DFT results

ordered Zn<sub>0.5</sub>Hg<sub>0.5</sub>I<sub>2</sub> (P-4m2), biaxial ε<sub>∥</sub> = +1.2%, (001) plane | PBE+D3(BJ) | cell volume per atom 38 Å^3/atom
ordered PbSe<sub>0.125</sub>Te<sub>0.875</sub> (C2/m), under uniaxial strain of +1.6% in the [010] direction | GFN1-xTB (tight binding) | E<sub>strain</sub> 1.260 meV/atom | uniaxial tensile stress (negative in compression) 0.862 GPa
wurtzite GaP (P63mc) | DFT (PBEsol) | calculated density 4.163 g/cc | mean distance to the closest neighbouring atom 2.351 Å | lattice parameter a 3.832 Å | unit cell dimension c 6.318 Å | P-site bond length averaged over the 4 nearest neighbours 2.354 Å; vs measured: GaP (P63mc): a = 3.842, c = 6.335 Å (nanostructure, synchrotron X-ray diffraction); GaP (zincblende, F-43m): density = 4.13 g/cm³ (300 K)
Ru<sub>2</sub>TaTi (P4/mmm) | r2SCAN meta-GGA | mean magnitude of the group velocity on the Fermi surface 3.499 10⁵ m/s